## (001)-oriented Ir$_{2}$Zr surface (I4$_{1}$/amd, No. 141), 18.5-Å-thick slab
GGA-PBEsol results
surface energy σ: 2.67 J/m^2

## Rh$_{5}$NiMg$_{5}$P (C2/m, No. 12), pair arrangement: intermediate
mBEEF results
electronic density of states near the Fermi level (within about 0.4 eV): 0.298 states/eV per atom

## (11$\bar{2}$0)-oriented Bi$_{2}$Y$_{3}$S surface (P$\bar{3}$m1, No. 164), 8.4-Å-thick slab
GGA-PBEsol results
surface energy σ: 0.93 J/m^2

## Cu$_{3}$Ba$_{2}$O$_{5}$ (Cmmm, No. 65)
MACE-MPA-0 (machine-learned potential) results
bulk modulus: 90 GPa

## GaCu$_{3}$La$_{2}$ (Fmmm, No. 69), Pd$_{Cu}$ (site 2 of 2), x_Pd = 8.33%
r²SCAN results
electronic density of states near the Fermi level (within about 0.4 eV): 0.747 states/eV per atom

## (001)-oriented Y$_{5}$GeTe$_{4}$ surface (I4/m, No. 87), 9.0-Å-thick slab
GGA-PBEsol results
surface energy σ: 0.53 J/m^2

## (001)-oriented ZnNi$_{5}$Pt$_{6}$ surface (Immm, No. 71), 5.7-Å-thick slab
GGA-PBEsol results
nearest-neighbor distance averaged over all atoms: 2.567 Å
film thickness measured between the outermost atomic centers: 3.740 Å
minimum distance between any two atoms: 2.531 Å

## lutetium orthophosphate (I4$_{1}$/a, No. 88)
HSE results
ΔH$_{f}$: -3.06 eV per atom
lab value: LuPO4 (I41/amd): formation enthalpy = -1956 kJ/mol, or -3.378 eV/atom (powder, 298.15 K, oxide-melt solution calorimetry)

## silicon dioxide (Cc, No. 9)
HISS results
calculated widest band gap in the vicinity of the Fermi level: 8.426 eV
calculated HOMO-LUMO energy gap ΔE$_{HL}$: 8.426 eV
lab value: SiO2 (amorphous, fused silica): band gap = 9.0 eV (298 K)

## CdZn2Te3 (Cmc21), (100) surface, 13.1 Å film
DFT-LDA results
remark: doubtful: it includes the strain energy of another functional's geometry
surface energy σ: 0.42 J/m^2

## Al$_{2}$Ga$_{2}$PAs$_{3}$ (Cm, No. 8), B$_{Ga}$ (site 1 of 3), x_B = 25%
DD-RSH-CAM results
calculated widest band gap in the vicinity of the Fermi level: 1.896 eV
calculated HOMO-LUMO energy gap ΔE$_{HL}$: 1.896 eV

## CuScCaSe$_{3}$ (P2$_{1}$/m, No. 11)
optB88-vdW results
remark: doubtful: it includes the strain energy of another functional's geometry
ΔH$_{f}$: -1.56 eV per atom

## Mn3C2 (R-3c), (0001) surface, 4.4 Å film
r²SCAN results
nearest-neighbor distance averaged over all atoms: 1.875 Å
film thickness measured between the outermost atomic centers: 3.792 Å
minimum distance between any two atoms: 1.850 Å

## In$_{5}$RbS$_{8}$ (C2/m, No. 12), Se$_{S}$ (site 4 of 4), substitution level 1/16
HSE results
calculated widest band gap in the vicinity of the Fermi level: 2.260 eV
calculated HOMO-LUMO energy gap ΔE$_{HL}$: 2.260 eV

## Al$_{5}$Ru$_{8}$Ti$_{3}$ (I4mm, No. 107), neutral V$_{Ru}$ (site 4 of 4), 32-atom host supercell
r2SCAN+rVV10 results
electronic density of states near the Fermi level (within about 0.4 eV): 0.576 states/eV per atom

## (10$\bar{1}$0)-oriented D019 Ir$_{3}$W surface, 9.5-Å-thick slab
r²SCAN results
surface energy σ: 3.14 J/m^2

## Ru$_{3}$Ta$_{2}$ (I4/mmm, No. 139), neutral V$_{Ta}$, Ru-rich limit, 25-atom supercell
OFR2 results
remark: doubtful: it includes the strain energy of another functional's geometry
ΔE$_{f}$: 2.53 eV

## ZrHfGe$_{2}$ (Pmc2$_{1}$, No. 26)
GGA-PBEsol results
electronic density of states near the Fermi level (within about 0.2 eV): 0.208 states/eV per atom

## (110)-oriented IrFr$_{3}$F$_{6}$ surface (Fm$\bar{3}$m, No. 225), 6.8-Å-thick slab
HSE results
remark: doubtful: the cells may differ in a second way, such as a distortion that only some of them made, so their differences needn't come from the stated change
E$_{vac}$ − E$_{CBM}$: 1.42 eV

## (11$\bar{2}$0)-oriented NiPt$_{3}$ surface (R$\bar{3}$m, No. 166), 4.1-Å-thick slab
HSE results
total magnetic moment per atom: 0.76 Bohr magnetons per atom

## Cu$_{2}$LaGeSi (I4mm, No. 107), neutral Cu$_{Si}$, 25-atom host supercell
r²SCAN results
mean radial displacement of the defect's first coordination shell (positive outward): 0.058 Å
largest atomic shift in the host crystal: 0.092 Å

## (010)-oriented ZrRb$_{2}$Cl$_{4}$Br$_{2}$ surface (C2/m, No. 12), 3.6-Å-thick slab
r²SCAN results
E$_{vac}$ − E$_{CBM}$: 3.37 eV

## Nb5As4 (I4/m), W substituting for Nb (12-fold site), 1 in 15
r²SCAN results
ΔE$_{sub}$: 0.64 eV

## Ge$_{7}$Si$_{4}$C (Cm, No. 8), neutral H$_{i}$, 36-atom cell, chemical potentials of the pure elements
HSE results
remark: doubtful: it includes the strain energy of another functional's geometry
ΔE$_{f}$: -0.62 eV